WMo2AlN4 (Cm) (+2.25% biaxial strain in the (001) plane, other dimensions held) was studied in MACE-MPA-0 (machine-learned potential), where its strain energy Es equals 13.16 meV/atom and its average in-plane stress (σxx + σyy)/2 (tensile > 0) equals 7.268 GPa.

Ti2AgCu (P4mm) was studied in PET-OMat-S (machine-learned potential), where its volume per atom equals 15.8 Å³/atom.

Within HSE06, LuScO3 (R3m) (on the lattice of InScO3) is found to have a calculated energy band gap of 4.78 eV.

A free-standing 2D crystal of VS2 (-2.4% biaxial strain in its plane) was studied in PW91, where its electron work function equals 5.49 eV.

PtCoSi (P3m1) was studied in vdW-DF2, where its electronic DOS in a window of about ±0.2 eV centered on the Fermi energy equals 0.631 states/eV per atom, its spin polarization P close to the Fermi level equals -39.73 % and its largest on-site spin moment equals 0.726 μB.

InGaMgO4 (R3m) (-3% biaxial strain in the (0001) plane) was studied in PBEsol, where its volume per atom equals 11.3 Å³/atom.

Hf3SnS8 (P-3m1) (+1% biaxial strain in the (0001) plane) was studied in PBE+D3(BJ), where its hole effective mass (harmonic mean over directions) equals 0.706 m_e, its strain energy Es equals 2.081 meV/atom and its average in-plane stress (σxx + σyy)/2 (tensile > 0) equals 1.605 GPa.

FePtPdNi (Pmmm) was studied in vdW-DF-cx, where its electronic DOS in a window of about ±0.2 eV centered on the Fermi energy equals 0.864 states/eV per atom, its average vF equals 3.126 10⁵ m/s, its spin polarization P close to the Fermi level equals -55.28 % and its largest on-site spin moment equals 3.107 μB.

Rb4Co3ZnF12 (Cmmm) was studied in r2SCAN, where its net magnetization equals 0.15 μ_B/atom.

monoclinic HfO2 (P2_1/c) was studied in PBE, where its smallest first-neighbour distance of oxygen equals 2.054 Å and its first-shell O bond distance (max.) equals 2.268 Å.

Within PBE+D3(BJ), 3R-MoSSe (R3m) is found to have a volume per atom of 18.4 Å³/atom.

A sheet of HfZrSnS6 (+2.4% biaxial strain in its plane) was studied in PBEsol, where its electron affinity equals 6.08 eV.

SrPbTi2O6 (Pmm2) was studied in WC (remark: doubtful: it includes the strain energy of another functional's geometry), where its ΔHf equals -2.77 eV per atom.

Within rVV10, ScPbAsBr2 (P-6m2) is found to have a ΔHf of -0.73 eV per atom.

Ba3Al2Sn2 (Immm) was studied in r2SCAN, where its a-axis length equals 4.612 Å, its lattice parameter b equals 5.279 Å, its unit-cell parameter c equals 20.71 Å, its crystallographic density Dx equals 4.634 g/cm3, its average nearest-neighbor distance equals 3.090 Å and its smallest first-neighbour distance of aluminum equals 2.549 Å. As measured, it has a = 4.594, b = 5.23, c = 20.634 Å (diffraction, on the paper's own axes).

Within LDA, PdBi (P6_3/mmc) (remark: doubtful) is found to have an average vF of 8.520 10⁵ m/s.